Within r2SCAN, rhombohedral Al$_{2}$ZnSi$_{4}$P$_{2}$S (space group R3m, #160) is found to have a volume of 20 Å³/atom.
Within r2SCAN, hexagonal AlGaSiO$_{4}$ (space group P6$_{3}$, #173) is found to have an energy of formation of -2.6 eV/atom.
Within r2SCAN, hexagonal Co$_{5}$Ge$_{3}$ (space group P$\bar{6}$2m, #189) is found to have a volume of 12 Å³/atom.
tetragonal ZrBaN$_{2}$ (space group P4/nmm, #129) was studied in HSE06, where its calculated least direct gap equals 2.10 eV, its density equals 5.88 g/cm³ and its energy above competing phases equals -135 meV/atom. When it is measured, the smallest direct gap is 1.99 eV (298 K, diffuse reflectance).
Within r2SCAN, cubic NiScAs (space group F$\bar{4}$3m, #216) is found to have an energy of formation of -1.1 eV/atom.
monoclinic ZnMgAs$_{2}$ (space group P2$_{1}$/c, #14) was studied in r²SCAN+rVV10, where its net moment equals 0.0 μB/atom.
Within r²SCAN+rVV10, harmonic, rhombohedral InAgSe$_{2}$ (space group R3m, #160) (element: Ag) is found to have a root-mean-square displacement of Ag along one axis at 298 K by r2SCAN with dispersion forces of 0.281 Å.
Within Boltzmann equation in PET-MAD, on a structure that the potential relaxed and DFT didn't, tetragonal InCuLi$_{2}$P$_{2}$ (space group P$\bar{4}$m2, #115) (temperature: 300) is found to have a mean lattice thermal conductivity at 300 K by the Boltzmann equation in a learned potential of 3.30 W/(m K), a lattice thermal conductivity in its best direction at 300 K by the Boltzmann equation in a learned potential of 3.64 W/(m K), a lattice thermal conductivity in its worst direction at 300 K by the Boltzmann equation in a learned potential of 2.62 W/(m K), a ratio of the best direction's lattice thermal conductivity to the worst's at 300 K by the Boltzmann equation in a learned potential of 1.39, a mean lattice thermal conductivity with one isotope of each element at 300 K by the Boltzmann equation in a learned potential of 3.33 W/(m K) and a mean width of the phonons, as a share of their frequency, at 300 K by the Boltzmann equation in a learned potential of 5.21 %.
Within HSE06, rhombohedral Cd$_{4}$MgCeBa$_{3}$LiAs$_{7}$ (space group R3m, #160) (temperature: 300) is found to have a lattice thermal conductivity along c at 300 K by the Boltzmann equation in HSE06 of 1.59 W/(m K).
alpha-PbO2-type SnO2 (space group Pbcn) was studied in a fit to the RPA's screening (on r²SCAN's bands), where its inverse range of the screening equals 1.45 Å⁻¹.
Within RPBE, hexagonal Mo$_{4}$Nb$_{3}$Sr$_{3}$S$_{14}$F$_{3}$ (space group P$\bar{6}$, #174) (compare: elements) is found to have a volume in RPBE of 21.50 Å³ per atom and a formation energy in RPBE of -1.496 eV per atom.
Within r2SCAN, cubic Be$_{6}$Si$_{4}$CO$_{12}$ (space group I$\bar{4}$3m, #217) is found to have a bulk modulus of 197 GPa.
trigonal GaSiTe$_{2}$ (space group P3m1, #156) was studied in r²SCAN+D4, where its volume equals 29 Å³/atom.
Within r²SCAN+rVV10, CuAu-I ordered GaInAs$_{2}$ is found to have a volume of 25 Å³/atom.
monoclinic MgRb$_{2}$I$_{4}$ (space group P2$_{1}$/m, #11) was studied in HSE06, where its calculated band gap equals 4.6 eV.
trigonal PtNiS$_{2}$Br$_{2}$ (space group P$\bar{3}$m1, #164) was studied in HSE06, where its calculated band gap equals 1.4 eV.